Computed values

Q: What does DFT (LDA) give for a nanosheet of monoclinic indium monoselenide (4 layers thick)?
A: The electron affinity is 4.5 eV.
In experiments on InSe (layered, R3m), the electron affinity is 4.45 eV (few layers).

Task: estimate the DFT-PBE result for the (110) surface of zinc-blende indium nitride (5.4 Å slab).
Answer: electron affinity 4.6 eV
Experimentally, InN (P63mc) has an electron affinity of 5.8 eV.

Task: estimate the DFT (LDA) result for a (001) surface slab of PbSe (lead selenide) (thickness ≈ 9 Å).
Answer: electron affinity 4.0 eV

Q: What does DFT (LDA) give for the (0001) surface of phenacite-type germanium nitride (4.6 Å slab)?
A: The electron affinity is 5.8 eV.

Q: What does DFT (LDA) give for the (100) surface of TiO2(B) (C2/m) (11.6 Å film)?
A: The electron affinity is 5.0 eV.
Measurements on TiO2 (phase not stated) find an electron affinity of 4.1 eV (from conduction band minimum versus vacuum).

Task: estimate the DFT-PBEsol result for the (100) surface of γ-triphosphorus pentanitride (3.9 Å slab).
Answer: electron affinity 5.0 eV

Task: estimate the r2SCAN+D3(BJ) result for the (100) surface of Ga3As2Sb (I-4m2) (8.2 Å film).
Answer: electron affinity 3.9 eV

Task: estimate the DFT-PBEsol result for the (100) surface of HfTiO4 (I-4m2) (7.8 Å film).
Answer: electron affinity 3.9 eV

Q: What does DFT-PBEsol give for the (100) surface of BeO (P42/mnm) (11.5 Å film)?
A: The electron affinity is 1.1 eV.
In the lab, BeO (P63mc) shows an electron affinity of 1.5 eV.

Q: What does PBE+rVV10L give for a nanosheet of AlCl3 (aluminium chloride) (C2/m, #12) (4 layers thick)?
A: The electron affinity is 2.5 eV.

Q: What does DFT-r2SCAN give for a nanosheet of Mo4TeS3Se4 (remark: doubtful)?
A: The electron affinity is 3.9 eV.

Q: What does HSE06@PBE give for a nanosheet of W3S3TeSe2 (Cm, #8) (thickness 1 layer) (remark: doubtful)?
A: The electron affinity is 3.9 eV.

Task: estimate the optB88-vdW result for the (001) surface of Y2O3 (P-421c) (8.8 Å film).
Answer: electron affinity 1.4 eV
In the lab, Y2O3 (Ia-3) shows an electron affinity of 1.84 eV.

Task: estimate the DFT-PBE result for the (100) surface of LiBaTeF (P4/nmm, #129) (8.9 Å slab).
Answer: electron affinity 1.9 eV

Task: estimate the DFT-PBE result for the (0001) surface of Sn (P63/mmc) (7.5 Å film, hydrogen-capped).
Answer: electron affinity 4.6 eV

Task: estimate the DFT-PBEsol result for the (110) surface of 3C-silicon carbide (H-terminated 10.8 Å slab).
Answer: electron affinity 3.4 eV

Q: What does DFT-PBE give for the (010) surface of AgBiS (Pnma) (4.4 Å film)?
A: The electron affinity is 4.6 eV.

Q: What does PW91 give for a nanosheet of HgPbTe2 (R3m, #160) (thickness 1 layer) (remark: doubtful)?
A: The electron affinity is 4.7 eV.

Q: What does DFT-PBEsol give for the (0001) surface of Ga2Se3 (gallium(III) selenide) (P6122, #178) (12.8 Å slab)?
A: The electron affinity is 4.8 eV.

Q: What does DFT-PBEsol give for a nanosheet of GePtS2Se2 (P2/m, #10) (2 layers thick)?
A: The electron affinity is 4.9 eV.

Q: What does DFT (LDA) give for a nanosheet of PtS2 (platinum disulfide) (P-3m1, #164) (4 layers thick)?
A: The electron affinity is 5.2 eV.

Task: estimate the PBEsol+D3(BJ) result for the (100) surface of Zn2CdS3 (I-4m2, #119) (7.9 Å slab).
Answer: electron affinity 4.1 eV

Q: What does DFT (LDA) give for the (001) surface of β-platinum(II) iodide (13.4 Å slab)?
A: The electron affinity is 5.4 eV.

Task: estimate the DFT-PBEsol result for the (001) surface of YNbO4 (yttrium niobate) (P2/c, #13) (5.3 Å slab).
Answer: electron affinity 3.2 eV